Calculated properties

Q: What does rVV10 give for monoclinic S2 Se4 Sn1 Zr2 (C2, no. 5) (constrained to the SnPt2S2Se4 lattice)?
A: The calculated band gap is 0.0 eV.

Q: What does SG4 give for tetragonal C2 Cs1 Cu1 (P4/mmm, no. 123)?
A: The calculated band gap is 1.7 eV.

Q: What does HSE06 give for orthorhombic Nb2 P4 Ta1 W1 (Pmm2, no. 25)?
A: The calculated band gap is 0.0 eV.

Task: estimate the HSE06 result for orthorhombic S2 Sc2 Te1 (Immm, no. 71).
Answer: calculated band gap 1.6 eV

Task: estimate the OFR2 result for rhombohedral Ge2 S2 Sc2 Te3 (R3m, no. 160).
Answer: calculated band gap 0.5 eV

In the lab, Al0.75Ga0.25N (alloy, wurtzite, P63mc) shows a band gap of 5.25 eV (film, 300 K, deep-UV photoluminescence).
Task: estimate the r2SCAN result for GaAl3N4 (P-43m) (+1.5% biaxial strain in the (001) plane, other dimensions held).
Answer: calculated band gap 3.8 eV

Task: estimate the WC result for Rb2In2PbSn (P4mm).
Answer: calculated band gap 0.0 eV

Experimentally, unstrained Sn2S3 (Pnma) has a band gap of 1.1 eV (single crystal, XPS and inverse photoemission).
Task: estimate the HSE06 result for ottemannite (Sn2S3) (+0.5% strain applied along the [010] axis).
Answer: calculated band gap 1.6 eV

Q: What does HSE06 give for tetragonal Cu1 Ge1 Ti2 (P4/mmm, no. 123) ((001) biaxial strain, ε = +0.5%)?
A: The calculated band gap is 0.0 eV.

Task: estimate the AM05 result for rhombohedral In4 O9 Sr3 (R32, no. 155).
Answer: calculated band gap 1.7 eV

Task: estimate the PBEsol+D3 result for tetragonal Bi1 In4 P2 Sb1 (P-4m2, no. 115).
Answer: calculated band gap 0.0 eV

Task: estimate the rVV10 result for Al2Cl2IBr3 (P1).
Answer: calculated band gap 2.8 eV

Q: What does HSE06 give for tetragonal Ag2 Ca2 F2 Se1 Te1 (P4mm, no. 99)?
A: The calculated band gap is 1.7 eV.

Task: estimate the HSE06 result for Ca2CuO4 (I4/mmm) (on the lattice of Sr2CuO4).
Answer: calculated band gap 0.0 eV

Measurements on unstrained P2 Sn1 Zn1 (chalcopyrite, I-42d) find a band gap of 1.45 eV.
Task: estimate the HSEsol result for tetragonal P2 Sn1 Zn1 (P-4m2, no. 115) ((001) biaxial strain, ε = -2%).
Answer: calculated band gap 1.3 eV

Task: estimate the B1WC result for Ca3PI3 (Pmm2).
Answer: calculated band gap 3.0 eV